compound  symmetry  case  measured  functional  remark  result
RbSc5Te8  C2/m  neutral Te vacancy (site 1 of 4), 28-atom cell  -  HSE  -  theoretical gap between filled and empty levels 0.000 eV
AlGeTe3  -  Ga-on-Ge substitution in a sheet, 1 in every 4 substituted  -  GGA-PBEsol  -  work function 5.09 eV
monoclinic SnPt3S2Se6  No. 6  2D form, 2L  -  r2SCAN+D3(BJ)  doubtful  electron affinity 4.97 eV
cubic Hf3ZrCN3  No. 221  neutral O interstitial defect, periodic cell with 32 atoms  -  GGA-PBEsol  -  density of states within about 0.4 eV of the Fermi level 0.236 states/eV per atom
orthorhombic MgZn2Sn5O8  No. 25  -  -  r2SCAN+rVV10  -  theoretical band gap 1.29 eV
tetragonal Pd9In2Sb  No. 123  Zn-on-In substitution, 1 in every 8 substituted  -  r²SCAN  -  substitution energy 0.79 eV
Nb3MoS7Se  R3m  neutral Se interstitial, 36-atom cell, from the pure elements  -  SevenNet-0 (machine-learned potential)  doubtful: it includes the strain energy of another functional's geometry  formation energy 1.72 eV
Ag2MoO4  Fd-3m  -  optical gap = 3.38 eV (the highest of five samples, the lowest being 3.30 eV, at an unstated temperature, by diffuse reflectance, on a powder)  HSE  -  theoretical band gap 3.65 eV
NbW2Mo  Fm-3m  (110) surface, 9.0 Å film  -  SOGGA  doubtful  density of states within about 0.2 eV of the Fermi level 0.715 states/eV per atom
GdSI  -  2D form  -  GGA-PBEsol  -  lattice constant a 4.187 Å; lattice constant b 5.326 Å; height between the outermost atoms 6.704 Å
orthorhombic In3Al2P4As(010) surface  No. 44  slab thickness = 8.1 Å  -  HSE12  -  electron affinity 3.80 eV
YRh2PdGa4  R-3m  (11-20) surface, 8.4 Å film  -  r²SCAN  -  surface energy 1.36 J/m²